Simulation summary

According to vdW-DF-cx, Fe2Co6NiSi3 in I4/mmm (+2% uniaxial strain along [100]) has a computed bandgap of 0.0 eV. According to r²SCAN, V$_4$AgO$_{10}$ in Cm, no. 8 has a maximum atom-resolved spin moment of 0.740 μB. According to SevenNet-l3i5 (machine-learned potential), Nd$_2$AlGaO$_6$ in R$\bar{3}$, no. 148 (+3% biaxial strain in the (0001) plane) has a total energy per atom referenced to zero strain of 24.80 meV per atom and a direction-averaged in-plane stress σ$_{ip}$ (positive for tension) of 11.27 GPa. At the r²SCAN level, w-boron nitride in P6$_3$mc, no. 186 (+3% uniaxial strain along [0001]) (remark: without LO-TO splitting) shows a highest phonon wavenumber at q = 0 (without LO–TO splitting) of 1123 1/cm. When unstrained BN (hexagonal, P63/mmc) is measured, the highest zone-centre phonon is 1370 cm⁻¹ (Lorentz oscillator parameters from literature infrared data). According to r²SCAN+D3(BJ), SnPt$_2$Se$_6$ in P$\bar{3}$m1, no. 164 (+3% biaxial strain in the (0001) plane) has a computed bandgap of 0.0 eV. According to DFT-LDA, MnVSb$_2$ in P$\bar{3}$m1, no. 164 (remark: doubtful: it includes the strain energy of another functional's geometry) has a formation enthalpy of 0.1 eV atom⁻¹. At the GGA-PBEsol level, Ni$_7$Ge$_2$Si$_2$ in P3m1, no. 156 (at 6 GPa) shows a cell volume per atom of 11 Å³ per atom. According to r²SCAN+D3(BJ), SC16 GaAs in Pa-3 (-3% biaxial strain in the (111) plane) has a total energy per atom referenced to zero strain of 20.19 meV per atom and a direction-averaged in-plane stress σ$_{ip}$ (positive for tension) of -5.384 GPa. At the GGA-PBE level, InBBi$_2$ in R3m, no. 160 (on the lattice of InBSb2) shows an avg. NN distance r$_{NN}$ of 2.474 Å and an avg. 1NN shell distance (Bi site) of 2.434 Å. At the GGA-PBE level, wurtzite indium arsenide in P6$_3$mc, no. 186 shows a cell volume per atom of 29 Å³ per atom. In the lab, InAs (F-43m) shows a volume of 27.79 Å³/atom (diffraction). At the GGA-PBE level, KIrMnAs2 in I-4m2 (remark: doubtful: it includes the strain energy of another functional's geometry) shows a formation enthalpy of -0.4 eV atom⁻¹. According to PET-OMat-S (machine-learned potential), Cs$_2$SnBr$_3$I$_3$ in Fmm2, no. 42 (+3% shear strain between [001] and [010]) has a total energy per atom referenced to zero strain of 0.561 meV per atom and a shear stress component of 0.132 GPa. According to r²SCAN, Ba3Ti2PbO9 in Cmmm has a computed bandgap of 1.7 eV. According to r²SCAN, CaAgGe in P$\bar{6}$2m, no. 189 (+1.5% biaxial strain in the (0001) plane) has a unit-cell parameter a of 7.185 Å, a unit-cell edge length c of 4.389 Å, a theoretical density of 5.600 g/cm³, an avg. NN distance r$_{NN}$ of 2.881 Å, a minimum distance from Ag to its nearest neighbors of 2.789 Å and a distance from Ag to its farthest first-shell neighbor of 3.449 Å. According to GGA-PBEsol, Ta$_7$Fe$_6$ in R$\bar{3}$m, no. 166 has a total magnetic moment per atom of 0.5 μB/atom. At the r²SCAN level, Al4Ga3P5As2 in R3m shows a computed bandgap of 1.2 eV. At the GGA-PBE level, MgZnO2 in P3m1 (+0.5% biaxial strain in the (0001) plane) shows an effective mass of electrons of 0.26 m_0. According to GGA-PBEsol, ordered In$_{0.25}$Al$_{0.75}$N in Pm, no. 6 has a cell volume per atom of 12 Å³ per atom. At the MS2 level, InGa$_3$N$_3$As in P3m1, no. 156 (+1.2% uniaxial strain along [0001]) shows a DOS within ~0.2 eV of E$_F$ of 0.115 states/eV per atom. At the HSE level, ordered ZrS$_{0.2}$Se$_{1.8}$ in P3m1, no. 156 shows a computed bandgap of 0.7 eV. According to GGA-PBEsol, an ultrathin sheet of tungsten ditelluride (WTe$_2$) (+1% biaxial strain in its plane) has a total energy per atom referenced to zero strain of 2.204 meV per atom and an avg. in-plane σ$_{2D}$ (tension > 0) of 1.088 N/m. According to GGA-PBE, NaCrP$_2$S$_7$ in C2, no. 5 (+2.4% biaxial strain in the (001) plane, other dimensions held) has a maximum atom-resolved spin moment of 2.825 μB, a total energy per atom referenced to zero strain of 5.243 meV per atom and a direction-averaged in-plane stress σ$_{ip}$ (positive for tension) of 1.446 GPa. According to MACE-MPA-0+D3(BJ) (machine-learned potential), NaLiNb$_2$O$_6$ in R3, no. 146 has a formation enthalpy of -2.6 eV atom⁻¹. According to GGA-PBE, KLaRu$_2$O$_6$ in P4/mmm, no. 123 (+1.2% uniaxial strain along [001]) has a cell volume per atom of 12 Å³ per atom.